{"formula": "AlH3", "sg": "R-3c", "xc": "PBE0", "calculated lowest direct band-gap energy E_dir [eV]": 4.573, "experiment": "optical gap 3.72 eV (powder, UV-vis diffuse reflectance absorption edge)"}
{"formula": "BeZnS2", "sg": "P-4m2", "case": "+0.5% uniaxial strain along [100]", "xc": "r2SCAN0", "calculated lowest direct band-gap energy E_dir [eV]": 5.109}
{"formula": "Ga3P2Sb", "sg": "I-4m2", "case": "constrained to the Ga3P2As lattice", "xc": "HSE06@PBE", "calculated lowest direct band-gap energy E_dir [eV]": 1.279, "experiment": "Ga3P2Sb (alloy, F-43m): band gap 1.65 eV (film)"}
{"formula": "HfO2", "sg": "P3221", "xc": "GLLB-SC", "calculated lowest direct band-gap energy E_dir [eV]": 9.004, "experiment": "HfO2 (phase not stated): smallest direct gap 5.9 eV"}
{"formula": "lithium zirconium nitride", "sg": "P-3m1", "case": "+1% [11-20] uniaxial strain", "xc": "GW (G0W0 from PBEsol)", "calculated lowest direct band-gap energy E_dir [eV]": 3.379}
{"formula": "zinc-blende AlP", "sg": "F-43m", "case": "-1.5% biaxial strain in the (001) plane", "xc": "GW (G0W0 from PBE)", "calculated lowest direct band-gap energy E_dir [eV]": 4.271, "experiment": "unstrained AlP (cubic, F-43m): smallest direct gap 3.6 eV (4.2 K, at Γ point)"}
{"formula": "cubic rubidium antimonide", "sg": "Fm-3m", "xc": "GW (G0W0 from LDA)", "calculated lowest direct band-gap energy E_dir [eV]": 1.239, "experiment": "band gap 1.0 eV (β)"}
{"formula": "In2AlP3", "sg": "I-4m2", "xc": "HSE06@PBE", "calculated lowest direct band-gap energy E_dir [eV]": 2.123}
{"formula": "GaBP2", "sg": "P3m1", "case": "pressurized to 1.5 GPa", "xc": "HSE06@PBE", "calculated lowest direct band-gap energy E_dir [eV]": 1.883}
{"formula": "AgScO2", "sg": "P6_3/mmc", "xc": "r²SCAN", "calculated lowest direct band-gap energy E_dir [eV]": 3.102}
{"formula": "rock-salt strontium selenide", "sg": "Fm-3m", "case": "+2.25% shear deformation between [001] and [110]", "xc": "GW (G0W0 from PBEsol)", "calculated lowest direct band-gap energy E_dir [eV]": 4.008, "experiment": "unstrained SrSe (NaCl structure, Fm-3m): smallest direct gap 4.47 eV (2 K, at X)"}
{"formula": "Nowotny–Juza lithium zinc phosphide", "xc": "GW (G0W0 from PBE)", "calculated lowest direct band-gap energy E_dir [eV]": 2.378}
{"formula": "zinc-blende AlAs", "sg": "F-43m", "xc": "HSE03", "calculated lowest direct band-gap energy E_dir [eV]": 2.684, "experiment": "smallest direct gap 2.95 eV (zincblende, 300 K)"}
{"formula": "Li2O", "sg": "Fm-3m", "xc": "HSE", "calculated lowest direct band-gap energy E_dir [eV]": 7.133}
{"formula": "AlSb", "sg": "F-43m", "xc": "GW (G0W0 from PBE)", "calculated lowest direct band-gap energy E_dir [eV]": 2.225, "experiment": "smallest direct gap 2.22 eV"}
{"formula": "cubic potassium bismuthide", "case": "pressurized to 1 GPa", "xc": "HSE06@PBE", "calculated lowest direct band-gap energy E_dir [eV]": 0.973}